Simulation summary

With GGA-PBEsol, we obtain for ordered In0.2Ga0.8P0.4As0.6 [R3m] (at 3 GPa) a volume of 22 Å³ per atom.

Calculations on Y3Ru2Au [P4/mmm] (-1.5% uniaxial strain along [100]) with r2SCAN-L yield a volume of 21 Å³ per atom.

Experiment gives NbCr2 (Fd-3m) a volume of 14.13 Å³/atom (diffraction). Calculations on C15 NbCr2 with MS-B86bl yield a volume of 14 Å³ per atom.

Calculations on Ca3SiS [Imma] with GGA-PBEsol yield a volume of 27 Å³ per atom.

With r2SCAN meta-GGA, we obtain for RbBa2O6At [R-3] a volume of 18 Å³ per atom.

With MACE-MPA-0 (machine-learned potential), we obtain for TiHf2V [F-43m] a volume of 19 Å³ per atom.

In experiments on unstrained WSe2 (P63/mmc), the volume is 20.26 Å³/atom (diffraction). Calculations on 3R-tungsten diselenide ((0001) biaxial strain, ε = +0.5%) with r2SCAN+D3(BJ) yield a volume of 21 Å³ per atom.

With PET-OMat-S+D3(BJ) (machine-learned potential), we obtain for CsSiS3 [P-1] a volume of 28 Å³ per atom.

With r2SCAN meta-GGA, we obtain for HfAg2Zn [Fm-3m] a volume of 17 Å³ per atom.

Measurements on unstrained SeO2 (P42/mbc) find a volume of 14.65 Å³/atom (173 K, diffraction). Calculations on β-selenium dioxide [Pmc21] ((001) biaxial strain, ε = -1.6%) with rVV10 yield a volume of 15 Å³ per atom.

With r2SCAN meta-GGA, we obtain for ScPt2Zn [P4/mmm] a volume of 16 Å³ per atom.

With GFN1-xTB (tight binding), we obtain for Ga5N4As [R3m] a volume of 15 Å³ per atom.

With rVV10, we obtain for Zr4C2SbTe [P-6m2] a volume of 19 Å³ per atom.

In the lab, SiSe2 (Ibam) shows a volume of 28.28 Å³/atom (diffraction). Calculations on SiSe2 (silicon diselenide) [P3221] with PET-OMat-S (machine-learned potential) yield a volume of 27 Å³ per atom.

Calculations on ordered La2S2Te0.5Se0.5 [C2/m] with SG4 yield a volume of 33 Å³ per atom.

Calculations on TaAu [Cmme] with HSE06 hybrid DFT yield a volume of 18 Å³ per atom.